Calculated properties

tetragonal CsTlMoO4 [I-4, #82] by hybrid DFT (HSE06) => calculated band gap 4.23 eV
AuIr2S4 [P2/m] by DFT (r2SCAN) => formation energy -0.35 eV per atom
chiolite Na5Al3F14 by DFT (r2SCAN) => formation energy -3.52 eV per atom; vs expt.: formation enthalpy -7580 kJ/mol (298 K, thermochemical tables)
triclinic C6H6N4 [P-1, #2] by the Bethe-Salpeter equation (on r2SCAN's bands) => binding energy of the lowest singlet exciton by the Bethe-Salpeter equation 1.456 eV, height of the first bright exciton above the lowest singlet 0.000 meV, total oscillator strength of the first bright exciton 5.68 per nm³, best-polarised oscillator strength of the first bright exciton 17.0 per nm³, splitting between the lowest singlet and triplet excitons 1235.4 meV
tetragonal LiSrN [P42/mmc, #131] by DFT (r2SCAN) => calculated Kane energy of the transition across the least direct gap 0.19 eV, calculated height of the onset of absorption above the band gap 0.92 eV
monoclinic Te2O5 [P21, #4] by r2SCAN, static, by perturbation theory => largest static d for like polarisations 26.77 pm/V, powder-averaged static d 15.21 pm/V
LiBaLuF6 [P312] by DFT (r2SCAN) => electronic permittivity 2.11, lowest optical vibration at Γ 57 cm⁻¹, highest vibration at Γ, with the longitudinal shift 504 cm⁻¹
orthorhombic Sr2ZnSi3 [Imm2, #44] by PBEsol with the coupling to phonons => Sommerfeld coefficient γ 6.58 mJ/(mol K²)
BaHf4S8 [R-3m] by DFT (r2SCAN) => volume 26.5 Å³ per atom
rock-salt TiN [Fm-3m] by isotropic Eliashberg theory in PBEsol => superconducting temperature by isotropic Eliashberg theory 8.6 K; vs expt.: superconducting temperature 5.6 K (rock-salt (B1))
Na2Be2O3 [C2/m], temperature: 300 by Boltzmann equation in PET-MAD, on a structure that the potential relaxed and DFT didn't => mean lattice thermal conductivity at 300 K by the Boltzmann equation in a learned potential 9.29 W/(m K), lattice thermal conductivity in its best direction at 300 K by the Boltzmann equation in a learned potential 13.06 W/(m K), lattice thermal conductivity in its worst direction at 300 K by the Boltzmann equation in a learned potential 5.72 W/(m K), ratio of the best direction's lattice thermal conductivity to the worst's at 300 K by the Boltzmann equation in a learned potential 2.28, mean lattice thermal conductivity with one isotope of each element at 300 K by the Boltzmann equation in a learned potential 9.29 W/(m K), mean width of the phonons, as a share of their frequency, at 300 K by the Boltzmann equation in a learned potential 2.1 %
rhombohedral Sr2Mg3Ag [R-3m, #166], wavelength: 300, thickness: 10 by DFT (PBE) => chroma C* 16, share of sunlight that a flat surface absorbs 23 %, share of daylight that a film 10 nm thick passes 52 %, width of the hyperbolic range of photon energy 0.00 eV
trigonal YAl2Si2 [P-3m1, #164] by PBEsol, Reuss's bound at 300 K => Reuss bulk modulus at 300 K by PBEsol 80 GPa
Sc2TlC [P63/mmc] by PBEsol with the coupling to phonons => Sommerfeld coefficient γ 4.89 mJ/(mol K²)
orthorhombic Na2PdSe2 [Cmc21, #36] by DFT (r2SCAN) => calculated least direct gap 1.40 eV
Pt3In2Al [P6/mmm] by DFT (r2SCAN) => formation energy -0.64 eV per atom